Simulation summary

1. alpha-nickel(II) molybdate, point defect Mn_Ni (site 1 of 2), 1 in every 4 substituted: GW (G₀W₀@r2SCAN) calculated largest spacing between adjacent energy levels near the Fermi level 2.371 eV, calculated energy gap between occupied and unoccupied states 2.371 eV; vs experiment: undoped NiMoO4 (monoclinic alpha-NiMoO4, C2/m): band gap = 2.35 eV (powder, UV-Vis absorption)
2. ScMo2Al4 (I4/mmm): PET-OMAD-S (machine-learned potential) ΔH_f -0.35 eV per atom
3. GaI2 (C2), Br substituting for I (site 2 of 2), 1 in 16: HSE06 calculated largest spacing between adjacent energy levels near the Fermi level 3.477 eV, calculated energy gap between occupied and unoccupied states 3.477 eV
4. NiIrO4, film, in (001) orientation,, around 10 Å in thickness, indices relative to the ordered structure's axes, outermost O exchanged for N: HSE06 (remark: doubtful) EA 5.79 eV
5. eta-trimanganese dinitride(101) surface (I4/mmm, No. 139), 10.9 Å thick film: HSE06 (remark: not the ground state) vacuum work function 3.57 eV
6. GeSi5 (P63mc, No. 186), neutral point defect V_Ge, 48-atom supercell: HSE06 (remark: doubtful: the cells may differ in a second way, such as a distortion that only some of them made, so their differences needn't come from the stated change) calculated energy gap between occupied and unoccupied states 0.000 eV
7. Co2AsTe2 (P63/mmc, No. 194), two-dimensional structure, 3-layer slab: r2SCAN+D3(BJ) vacuum work function 4.77 eV
8. SnPtSc (P63mc, No. 186): r2SCAN length of lattice vector a 4.488 Å, lattice parameter c 6.933 Å, mass density 9.853 g/cc, average nearest-neighbor distance 2.738 Å, separation of the closest pair of atoms 2.682 Å
9. ZnCaO2 (P3121, No. 152): evGW0@r2SCAN calculated largest spacing between adjacent energy levels near the Fermi level 4.471 eV, calculated energy gap between occupied and unoccupied states 4.471 eV
10. Sn2Ni3Sb(110) surface (Cmcm, No. 63), 17.7 Å thick film: LDA vacuum work function 4.74 eV
11. Cu4Pd8AlMg19 (Cm, No. 8): r2SCAN density of electronic states g(E) within roughly 0.4 eV on either side of the Fermi level 0.319 states/eV per atom
12. CoMoVTi(110) surface (F-43m, No. 216), 4.2 Å thick film: r2SCAN average nearest-neighbor distance 2.366 Å, distance between the top and bottom atomic planes of the slab 2.295 Å, separation of the closest pair of atoms 2.294 Å
13. YPS (Pnma, No. 62), point defect Ti_Y (site 2 of 2), 1 in every 16 substituted: HSE06 calculated energy gap between occupied and unoccupied states 0.000 eV
14. Sc2InN (P63/mmc): PET-MAD-S 1.6 (machine-learned potential) V/N 17.0 Å^3/atom
15. Ga2IrZr (Cmcm, No. 63), neutral point defect B_i, 32-atom supercell: r2SCAN density of electronic states g(E) within roughly 0.4 eV on either side of the Fermi level 0.368 states/eV per atom
16. CuSr (Pnma, No. 62), neutral point defect V_Sr (site 2 of 2), Sr-rich case, periodic cell with 32 atoms: r2SCAN E_f 1.84 eV
17. TiCuAl5 (Cm): r2SCAN calculated band-gap energy 0.00 eV
18. HfZr6C2N5 (Imm2), B substituting for C (next to 2 Hf and 4 Zr), 1 in 4: HSE06 density of electronic states g(E) within roughly 0.4 eV on either side of the Fermi level 0.230 states/eV per atom
19. L12 Rh3Sc: r2SCAN+SOC calculated band-gap energy 0.00 eV
20. Fr6H2BrF3 (Cm, No. 8): DD-r2SCANH+SOC calculated band-gap energy 5.15 eV
21. Ti3Hf4N7 (R3m, No. 160), point defect O_N (site 7 of 7), x_O = 14.3%: PBEsol density of electronic states g(E) within roughly 0.4 eV on either side of the Fermi level 0.376 states/eV per atom
22. HgSn3Pb2Te6 (P-1, No. 2), point defect Sb_Pb, 1 in every 6 substituted: r2SCAN (remark: doubtful: the cells may differ in a second way, such as a distortion that only some of them made, so their differences needn't come from the stated change) density of electronic states g(E) within roughly 0.4 eV on either side of the Fermi level 0.226 states/eV per atom
23. CaLi2Ge(110) surface (Fm-3m, No. 225), 6.9 Å thick film: r2SCAN+D3(BJ)-ATM density of electronic states g(E) within roughly 0.2 eV on either side of the Fermi level 0.163 states/eV per atom
24. 3R-CuYO2, point defect Si_O, x_Si = 3.12%: HSE06 length of lattice vector a 3.539 Å, lattice parameter c 17.30 Å, average nearest-neighbor distance at the doped site 2.031 Å, volume change per atom 2.005 %